Simulation summary

According to HSE06 hybrid DFT, Se substituting for S in Ba2Ca2SbBiS [I4mm] (1 in 5) has a theoretical widest gap near the Fermi level of 1.060 eV and a theoretical gap between filled and empty levels of 1.060 eV. At the GW (G0W0 from r2SCAN) level, Sb substituting for Se (site 3 of 3) in Sr4SSe3 [P2/c] (1 in 12) shows a theoretical widest gap near the Fermi level of 1.266 eV and a theoretical gap between filled and empty levels of 1.143 eV. According to HSE06 hybrid DFT, substitutional chlorine on the oxygen site (next to 1 Pd) in Sr2PdO4 [Pbam, #55] (on 1 of 16 sublattice sites) (remark: doubtful: a hybrid seldom loses a moment, so this one has probably kept a false state from its start) has a theoretical widest gap near the Fermi level of 1.500 eV, a theoretical gap between filled and empty levels of 0.000 eV, a net spin moment of the cell of 0.000 μB and a largest spin moment on one atom of 0.000 μB. At the evGW0@r2SCAN level, Zn substituting for Ag in Na2AgCl3 [C2/m] (1 in 5) shows a theoretical widest gap near the Fermi level of 2.151 eV and a theoretical gap between filled and empty levels of 2.101 eV. According to DSH, SrBeSbH [P3m1, #156] has a theoretical widest gap near the Fermi level of 2.088 eV and a theoretical gap between filled and empty levels of 2.088 eV. According to HSE06 hybrid DFT, substitutional antimony on the tellurium site (site 1 of 3) in WMoSTe3 [Cm, #8] (on 1 of 12 sublattice sites) (remark: doubtful) has a theoretical widest gap near the Fermi level of 0.507 eV, a net spin moment of the cell of 0.250 μB and a largest spin moment on one atom of 0.102 μB. According to DD-RSH-CAM, In substituting for Tl in Tl2Pt2O7 [Fd-3m] (1 in 8) has a theoretical widest gap near the Fermi level of 2.364 eV and a theoretical gap between filled and empty levels of 2.364 eV. At the HSE06 hybrid DFT level, a neutral lead-site vacancy (site 4 of 7) in Pb7S5SeTe [Cm, #8] (supercell size: 42 atoms) shows a theoretical widest gap near the Fermi level of 0.922 eV and a theoretical gap between filled and empty levels of 0.000 eV. According to HSE06 hybrid DFT, substitutional gold on the cadmium site in cadmium carbodiimide (CdCN2) [R-3m, #166] (on 1 of 8 sublattice sites) (remark: doubtful) has a theoretical widest gap near the Fermi level of 1.162 eV. Experimentally, undoped VMoO5 (P4/n) has a band gap of 1.6 eV (photoacoustic spectroscopy). According to HSE06 hybrid DFT, substitutional antimony on the vanadium site in vanadyl molybdate (VMoO5) [P4/n, #85] (on 1 of 4 sublattice sites) (remark: doubtful) has a theoretical widest gap near the Fermi level of 1.112 eV. At the HSE06 hybrid DFT level, Pb3Zr2TiO9 [Amm2, #38] shows a theoretical widest gap near the Fermi level of 3.800 eV and a theoretical gap between filled and empty levels of 3.800 eV. According to HSE06 hybrid DFT, substitutional zirconium on the scandium site in ScSi2TaO8 [I-4, #82] (on 1 of 4 sublattice sites) (remark: doubtful: the k-mesh, or the interpolation on it, may be too coarse) has a theoretical widest gap near the Fermi level of 4.619 eV. At the HSE06 hybrid DFT level, MgCdHg3Te5 [Cm, #8] shows a theoretical widest gap near the Fermi level of 0.561 eV and a theoretical gap between filled and empty levels of 0.561 eV. At the HSE12s level, substitutional bismuth on the antimony site (next to 4 Al) in InAl3P2Sb2 [R3m, #160] (on 1 of 8 sublattice sites) shows a theoretical widest gap near the Fermi level of 1.019 eV and a theoretical gap between filled and empty levels of 1.019 eV. Experimentally, Sr2CoWO6 (P21/c) has an ordered moment of 2.35 μB (powder, for Co, 4 K, neutron diffraction). At the LC-ωPBE level, monoclinic double perovskite strontium cobalt tungstate shows a theoretical widest gap near the Fermi level of 8.085 eV, a theoretical gap between filled and empty levels of 8.085 eV and a largest spin moment on one atom of 2.693 μB. At the HSE12s level, substitutional phosphorus on the sulfur site in LiLuS2 [R-3m, #166] (on 1 of 14 sublattice sites) shows a theoretical widest gap near the Fermi level of 1.382 eV, a theoretical gap between filled and empty levels of 0.902 eV, a net spin moment of the cell of 1 μB and a largest spin moment on one atom of 0.542 μB. At the B3LYP level, a neutral sulfur-site vacancy (site 3 of 3) in Ge8S3Se4Te [Pm, #6] (supercell size: 32 atoms) shows a theoretical widest gap near the Fermi level of 1.555 eV and a theoretical gap between filled and empty levels of 1.555 eV. At the HSE06 hybrid DFT level, Mg5Zn3O8 [P2/m, #10] shows a theoretical widest gap near the Fermi level of 4.787 eV and a theoretical gap between filled and empty levels of 4.787 eV. According to r2SCAN meta-GGA, Pb substituting for Ge (site 4 of 5) in SnGe8Si3 [C2] (1 in 24) has a theoretical widest gap near the Fermi level of 0.345 eV and a theoretical gap between filled and empty levels of 0.345 eV. At the WC level, substitutional chlorine on the oxygen site in calcium zirconium trioxide (CaZrO3) [R-3, #148] (on 1 of 18 sublattice sites) shows a theoretical widest gap near the Fermi level of 4.142 eV and a theoretical gap between filled and empty levels of 0.000 eV. According to HSE06 hybrid DFT, substitutional beryllium on the gallium site (site 2 of 3) in InGa5PAs5 [P2, #3] (on 1 of 10 sublattice sites) has a theoretical widest gap near the Fermi level of 1.467 eV and a theoretical gap between filled and empty levels of 0.000 eV. At the LDA+SOC level, substitutional chlorine on the sulfur site (next to 2 Hf and 1 Zr) in a sheet of HfZrTiS6 (with 8.33% chlorine) shows a theoretical widest gap near the Fermi level of 0.854 eV and a theoretical gap between filled and empty levels of 0.000 eV. According to mBEEF, Be2Zn4SeTe5 [Cm] has a theoretical widest gap near the Fermi level of 1.954 eV and a theoretical gap between filled and empty levels of 1.954 eV. At the GGA-PBEsol level, substitutional selenium on the phosphorus site in Cd2GeSiP4 [I-4, #82] (on 1 of 20 sublattice sites) shows a theoretical widest gap near the Fermi level of 1.082 eV and a theoretical gap between filled and empty levels of 0.000 eV.